First-principles data

Cd3TeSe2 (No. 43)
functional: r2SCAN+rVV10
hydrogenic donor binding energy: 12.0 meV
a_B* of a hydrogen-like donor: 58.2 angstrom
ε_static (point-charge screening): 10.3

Ga41Mo8 (No. 148), (2-1-13) surface plane
functional: r2SCAN
surface energy σ: 0.95 J/m^2

Pt3La2Si (No. 25)
functional: r2SCAN+rVV10
shear modulus G: 27 GPa
modulus of elasticity in tension: 75 GPa

PtCuLa4Ba2O10 (No. 65)
functional: r2SCAN+U
shear modulus G: 53 GPa
modulus of elasticity in tension: 140 GPa

Ca7GeRu16O48 (P31m), (11-20) surface
functional: r2SCAN
remark: may be polar
surface energy σ: 1.26 J/m^2

gamma-molybdenum monocarbide
functional: r2SCAN+rVV10
mass per unit volume: 8.71 g/cm³
signed distance to the hull of all other phases (positive above): -79 meV/atom
cohesive energy E_c: 7.04 eV/atom
electronic density of states at the Fermi level N(E_F): 0.19 per eV per atom
measured: density = 8.774 g/cm³ (WC type, 298 K, theoretical, from lattice constants)

Al3CoGd3Si2 (No. 189)
functional: r2SCAN
mass per unit volume: 6.42 g/cm³
signed distance to the hull of all other phases (positive above): 16 meV/atom
cohesive energy E_c: 4.77 eV/atom
electronic density of states at the Fermi level N(E_F): 0.29 per eV per atom

NiZrGe2 (No. 55), (001) surface plane, spin-restricted
functional: r2SCAN
surface energy σ: 1.45 J/m^2

Sb3AsS6 (No. 26), (010) surface plane
functional: r2SCAN+rVV10
surface energy σ: 0.34 J/m^2

PbFCl-type strontium fluoride chloride
functional: r2SCAN+rVV10
cell volume per atom: 19.4 Å3/atom
measured: volume = 19.74 Å³/atom (diffraction)

Al18Ni9Mn8Cr (No. 12), (11-1) surface plane
functional: r2SCAN
work function Φ: 4.73 eV

LiNaTe (No. 129)
functional: r2SCAN+rVV10
E_form: -1.16 eV/atom

Ni2LaB2 (No. 15)
functional: r2SCAN
calculated VBM–CBM gap: 0.00 eV

MgIrO4 (Cmmm), neutral O vacancy, O-rich
functional: r2SCAN
defect formation energy: 1.96 eV

Heusler AlCu2Sc, (111) surface plane
functional: r2SCAN
surface energy σ: 1.68 J/m^2

Al8Mo3 (No. 12)
functional: r2SCAN
mass per unit volume: 5.10 g/cm³
signed distance to the hull of all other phases (positive above): -22 meV/atom
cohesive energy E_c: 4.52 eV/atom
electronic density of states at the Fermi level N(E_F): 0.04 per eV per atom
measured: density = 5.049 g/cm³ (monoclinic, phase stable above 1403 K, X-ray)

ZnMgTeSe (No. 160)
functional: r2SCAN
E_form: -0.99 eV/atom

CsCl-type PdSc
functional: PBEsol
mass per unit volume: 7.21 g/cm³
signed distance to the hull of all other phases (positive above): -66 meV/atom
electronic density of states at the Fermi level N(E_F): 0.67 per eV per atom

Sc5Co2 (C2/c)
functional: r2SCAN
bulk elastic modulus: 75 GPa

AuCu15Si8Se16S8 (No. 1)
functional: r2SCANh
cell volume per atom: 19.7 Å3/atom

Au5Cu7 (No. 12)
functional: r2SCAN
net spin moment: 0.00 μB per atom

AlCuZr (No. 74), (121) surface plane
functional: RPBE
E_ads(H) from RPBE: -0.69 eV
E_ads(S) from RPBE: -2.63 eV
difference in energy of adsorption (H minus S) at the GGA-RPBE level: 1.94 eV

Mn3Mg8O11 (No. 166)
functional: r2SCAN+U+rVV10
mass per unit volume: 4.17 g/cm³
signed distance to the hull of all other phases (positive above): 14 meV/atom

tetragonal barium carbodiimide
functional: r2SCAN
shear modulus G: 30 GPa
modulus of elasticity in tension: 77 GPa

SnNa8Sb4 (No. 227)
functional: r2SCAN+rVV10
cell volume per atom: 30.6 Å3/atom
measured: volume = 31.27 Å³/atom (diffraction)

GaMg2AgTe4 (No. 121)
functional: r2SCAN+rVV10
cell volume per atom: 31.8 Å3/atom

CaAs2O6 (No. 162)
functional: HSE06
calculated min. direct gap: 5.97 eV

MgCu5 (R32), interstitial S
functional: r2SCAN
relaxation volume Ω_rel of an interstitial sulfur atom: 25.5 Å^3
total magnetic moment of the cell with one extra S atom relative to the pristine cell: 0.00 μ_B

Ti2NbC (C2/m)
functional: r2SCAN
mass per unit volume: 5.83 g/cm³
signed distance to the hull of all other phases (positive above): 80 meV/atom
cohesive energy E_c: 6.34 eV/atom
electronic density of states at the Fermi level N(E_F): 0.82 per eV per atom

BiY2 (No. 139)
functional: r2SCAN
bulk elastic modulus: 54 GPa

ikunolite (Bi4S3)
functional: r2SCAN
E_form: -0.27 eV/atom

InSiAs (No. 44), H(i)
functional: r2SCAN+rVV10, against HSE06's band edges
depth ΔE of the deepest defect level from the closer of E_c and E_v: 0.53 eV
donor level below the CBM: 0.53 eV
E_A − E_V: 0.64 eV
ΔE_form(H_i, q = +1) at the VBM: 1.00 eV